First-principles data

GGA-PBE gives tetragonal strontium lanthanum gallate (I4mm, No. 107) a mass density of 6.242 g/cc, an average distance from each atom to its closest neighbor of 2.129 Å, an a-axis length of 3.896 Å, a c-axis length of 12.63 Å and a mean distance d_avg of the 9 nearest atoms from the La site of 2.649 Å. In the lab, SrLaGaO4 (K2NiF4 type, I4/mmm) shows a density of 6.388 g/cm³. GGA-PBE gives ZrRh (Pm-3m) a mass density of 9.013 g/cc, an average distance from each atom to its closest neighbor of 2.853 Å, an a-axis length of 3.295 Å and a mean distance d_avg of the 8 nearest atoms from the Zr site of 2.853 Å. When it is measured, a = 3.255 Å (CsCl-type, high-temperature form). GGA-PBE gives monoclinic manganese iron arsenide Mn3FeAs4 (Pm, No. 6) a mass density of 7.686 g/cc, an average distance from each atom to its closest neighbor of 2.355 Å, an a-axis length of 5.402 Å, a b lattice parameter of 3.466 Å, a c-axis length of 6.005 Å and a conventional unit cell angle β of 90.19 degrees. GGA-PBEsol gives cubic Ba2ZnTeO6 (Fm-3m, No. 225) (+2% isotropic strain within the (001) plane) a mass density of 6.818 g/cc, an average distance from each atom to its closest neighbor of 2.147 Å, a shortest O–X distance (X in the first shell) of 1.955 Å, a longest O bond length in the first coordination shell of 2.198 Å and a strain component in the direction normal to (001) of -2.232 %. GGA-PBE gives cubic potassium silver cobalt fluoride K2AgCoF6 (Fm-3m, No. 225) a mass density of 3.735 g/cc, an average distance from each atom to its closest neighbor of 2.213 Å, an a-axis length of 8.611 Å and a mean distance d_avg of the 6 nearest atoms from the Ag site of 2.352 Å. GGA-PBEsol gives cubic dysprosium hafnium oxide Dy2Hf2O7 (Fd-3m, No. 227) (uniaxial strain ε = +1.5% along [110]) a mass density of 9.308 g/cc, an average distance from each atom to its closest neighbor of 2.108 Å, a shortest O–X distance (X in the first shell) of 2.049 Å, a longest O bond length in the first coordination shell of 2.267 Å and a mean transverse strain ε_trans of -0.408 %. GGA-PBE gives monoclinic zirconium silicate (C2, No. 5) a mass density of 2.139 g/cc, an average distance from each atom to its closest neighbor of 1.712 Å, an a-axis length of 5.877 Å, a b lattice parameter of 10.18 Å, a c-axis length of 9.519 Å and a conventional unit cell angle β of 90.00 degrees. When ZrSiO4 (tetragonal, I41/amd) is measured, the density is 4.56 g/cm³ (293 K). GGA-PBEsol predicts that willemite-II Si3N4 (I-43d) (-4.5% biaxial strain in the (110) plane) has a mass density of 3.698 g/cc, an average distance from each atom to its closest neighbor of 1.704 Å, a shortest Si–X distance (X in the first shell) of 1.699 Å, a longest Si bond length in the first coordination shell of 1.737 Å and a strain component in the direction normal to (110) of 2.599 %. Experimentally, unstrained Si3N4 (phase not stated) has a density of 3.2 g/cm³. rVV10 gives trigonal Re2S2SeTe (P3m1, No. 156) a mass density of 8.441 g/cc, an average distance from each atom to its closest neighbor of 2.528 Å, an a-axis length of 3.387 Å, a c-axis length of 25.47 Å and a mean distance d_avg of the 6 nearest atoms from the Re site of 2.542 Å. PBE+D3(BJ) predicts that rhombohedral scandium telluride Sc4Te3 (R-3m, No. 166) has a mass density of 5.350 g/cc, an average distance from each atom to its closest neighbor of 2.880 Å, an a-axis length of 3.921 Å, a c-axis length of 39.34 Å and a mean first-shell distance ⟨R⟩ for the Sc site of 2.888 Å. GGA-PBE gives orthorhombic Na4SbNbAs4 (I222, No. 23) a mass density of 3.467 g/cc, an average distance from each atom to its closest neighbor of 2.715 Å, an a-axis length of 6.759 Å, a b lattice parameter of 7.133 Å, a c-axis length of 12.05 Å and a mean distance d_avg of the 4 nearest atoms from the Nb site of 2.485 Å. GGA-PBE gives monoclinic intermetallic CoAgBi4 (P2_1/c, No. 14) a mass density of 10.51 g/cc, an average distance from each atom to its closest neighbor of 2.646 Å, an a-axis length of 6.913 Å, a b lattice parameter of 6.897 Å, a c-axis length of 6.659 Å and a conventional unit cell angle β of 93.47 degrees. GGA-PBEsol gives GaVGe2 (R3m) a mass density of 6.806 g/cc, an average distance from each atom to its closest neighbor of 2.692 Å, an a-axis length of 2.809 Å, a c-axis length of 28.48 Å and a mean distance d_avg of the 13 nearest atoms from the Ga site of 2.886 Å. GGA-PBE gives thortveitite (scandium disilicate) (C2/m, No. 12) a mass density of 3.295 g/cc, an average distance from each atom to its closest neighbor of 1.724 Å, an a-axis length of 6.558 Å, a b lattice parameter of 8.590 Å, a c-axis length of 4.737 Å and a conventional unit cell angle β of 102.9 degrees. In experiments on it, the density is 3.39 g/cm³ and a = 6.505, b = 8.501, c = 4.68 Å (295 K, powder X-ray diffraction, on the paper's own axes). DFT-LDA gives trigonal scandium gallium nitride ScGa2N3 (P3m1, No. 156) a mass density of 5.217 g/cc, an average distance from each atom to its closest neighbor of 1.953 Å, an a-axis length of 3.230 Å, a c-axis length of 7.974 Å and a mean distance d_avg of the 4 nearest atoms from the Sc site of 2.039 Å. GGA-PBEsol gives K3W4O12 (Im-3m) (+2% uniaxial strain along [001]) a mass density of 7.281 g/cc, an average distance from each atom to its closest neighbor of 2.074 Å, a shortest O–X distance (X in the first shell) of 1.938 Å, a longest O bond length in the first coordination shell of 1.982 Å and a mean transverse strain ε_trans of -0.253 %. r2SCAN meta-GGA predicts that rhombohedral AuGaNI (R3m, No. 160) has a mass density of 7.655 g/cc, an average distance from each atom to its closest neighbor of 2.499 Å, an a-axis length of 3.167 Å and a mean distance d_avg of the 6 nearest atoms from the I site of 3.167 Å. GGA-PBEsol gives monoclinic hafnium tungsten tantalum oxide HfW2TaO8 (P2/m, No. 10) a mass density of 10.21 g/cc, an average distance from each atom to its closest neighbor of 1.995 Å, an a-axis length of 4.923 Å, a b lattice parameter of 2.869 Å, a c-axis length of 9.848 Å and a conventional unit cell angle β of 90.91 degrees. r2SCAN meta-GGA gives InGa2AlAs4 (Cm) a mass density of 4.988 g/cc, an average distance from each atom to its closest neighbor of 2.475 Å, an a-axis length of 15.18 Å, a b lattice parameter of 4.076 Å, a c-axis length of 7.055 Å and a conventional unit cell angle β of 117.6 degrees. GGA-PBE predicts that tetragonal magnesium lead titanium oxide MgPbTi2O6 (I4mm, No. 107) has a mass density of 5.114 g/cc, an average distance from each atom to its closest neighbor of 1.940 Å, an a-axis length of 5.369 Å, a c-axis length of 9.532 Å and a mean distance d_avg of the 4 nearest atoms from the Mg site of 2.021 Å. GGA-PBE predicts that Ruddlesden-Popper Sr2TiO4 (I4/mmm) has a mass density of 4.881 g/cc, an average distance from each atom to its closest neighbor of 2.126 Å, an a-axis length of 3.926 Å, a c-axis length of 12.68 Å and a mean distance d_avg of the 6 nearest atoms from the Ti site of 1.977 Å. In the lab, it shows a density of 4.7 g/cm³ and a = 3.884, c = 12.589 Å (295 K, powder XRD). GGA-PBE gives monoclinic LaScSi2O7 (C2, No. 5) a mass density of 4.062 g/cc, an average distance from each atom to its closest neighbor of 1.749 Å, an a-axis length of 6.972 Å, a b lattice parameter of 8.894 Å, a c-axis length of 4.721 Å and a conventional unit cell angle β of 100.5 degrees. rVV10 predicts that trigonal Zr4SeTe7 (P3m1, No. 156) has a mass density of 5.952 g/cc, an average distance from each atom to its closest neighbor of 2.918 Å, an a-axis length of 3.942 Å, a c-axis length of 27.72 Å and a mean distance d_avg of the 6 nearest atoms from the Zr site of 2.929 Å. GGA-PBE predicts that tetragonal neodymium palladium oxide Nd2PdO4 (I4/mmm, No. 139) has a mass density of 7.566 g/cc. Measurements on it find a density of 7.654 g/cm³ (X-ray density, X-ray powder diffraction).